Formula  Symmetry  Case  measured  Functional  Volume [A^3/atom]
NbMoN2  P-3m1  -  -  PET-OMAD-S (machine-learned potential)  10.2
bcc Cr  -  -  volume 11.99 Å³/atom (diffraction)  PBEsol  11.1
SnRb2Br4Cl2  I4/mmm, tetragonal  -  -  AM05  34.7
matlockite PbFCl  -  -  volume 20.31 Å³/atom (diffraction)  r2SCAN  20.4
PdCoFe2  P4/mmm, tetragonal  -3% equibiaxial strain in (001)  -  EAM (force field)  12.3
BiNaS2  R-3m, rhombohedral  uniaxially strained by +1% along [11-20]  -  PET-MAD-S 1.6 (machine-learned potential)  24.1
MoWO5  Fmm2  -  -  PBEsol  17.6
InScYN3  I4mm, tetragonal  -3% equibiaxial strain in (100)  -  PBE  12.7
marcasite-type CoAs2  -  -  CoAs2 (P21/c): volume 15.42 Å³/atom (diffraction)  PET-OMat-S (machine-learned potential)  15.6
TiO2  P3221, trigonal  -0.8% equibiaxial strain in (0001)  unstrained TiO2 (P42/mnm): volume 10.41 Å³/atom (diffraction)  LAK  20.0
Ga3Fe  P42/mnm, tetragonal  +2.4% equibiaxial strain in (001)  unstrained Ga3Fe (P42/mnm): volume 16.12 Å³/atom (diffraction)  r2SCAN  15.9
Al3B5N8  P3m1, trigonal  -  -  r²SCAN+D3(BJ)-ATM  10.2
Pt6GeSi2  P-6  -  -  PET-OMat-S (machine-learned potential)  15.2
ilmenite TiNiO3  R-3, rhombohedral  uniaxially strained by -2.4% along [1-100]  unstrained TiNiO3 (R-3): volume 10.08 Å³/atom (diffraction)  PET-OMat-S (machine-learned potential)  10.3
FeMo7  Im-3m  -  -  SevenNet-0 (machine-learned potential)  15.5
Al5GaSb6  Pm, monoclinic  -  -  PET-MAD-S 1.6+D3(BJ) (machine-learned potential)  29.0
AlCuTi2  Cmmm, orthorhombic  under 4 GPa pressure  -  r2SCAN  14.6
Zr3Mn3Bi2  R32  spins alternating (0001) planes  -  PBE  19.8
W2MoN3  P-62c, hexagonal  +1% equibiaxial strain in (11-20)  -  PET-MAD-S 1.6 (machine-learned potential)  10.2
Co2GeSi  P21  -  -  PBE  11.7
Pb2TiSnO6  P4/mmm  -  -  MACE-MPA-0 (machine-learned potential)  13.2
MoW2Ge3Si3  I4mm, tetragonal  -1% equibiaxial strain in (001)  -  PET-MAD-S 1.6 (machine-learned potential)  13.9
Pt4MgLi  P-6, hexagonal  -  -  SevenNet-0 (machine-learned potential)  15.3
Sc2O3  Fdd2  -  Sc2O3 (Ia-3): volume 11.89 Å³/atom (296 K, diffraction)  PET-MAD-S 1.6+D3(BJ) (machine-learned potential)  11.0
SnBaGe3O9  P-6c2, hexagonal  +3.6% equibiaxial strain in (10-10)  unstrained SnBaGe3O9 (P-6c2): volume 15.04 Å³/atom (diffraction)  rigid-ion Morse (force field)  16.8
Ga6ZrBa  P4/mmm, tetragonal  -  -  PBE  21.6
Ag3LiH4F8  R-3m, rhombohedral  under 3 GPa pressure  -  PBEsol  11.6
AgLiF3  R3c, rhombohedral  -  -  PBE+D4  12.6
SnCe2SiO8  I-4m2, tetragonal  -2% equibiaxial strain in (110)  -  SevenNet-0 (machine-learned potential)  14.1
thortveitite-type Sc2Si2O7  -  +1% equibiaxial strain in (001)  unstrained Sc2Si2O7 (C2/m): volume 11.47 Å³/atom (diffraction)  rigid-ion Morse (force field)  11.8
CdY2Se4  Fd-3m, cubic  under 1.5 GPa pressure  -  PBEsol  27.3
SnCd2MgO4  Amm2, orthorhombic  uniaxially strained by +1% along [010]  -  PBE+D3(BJ)  15.0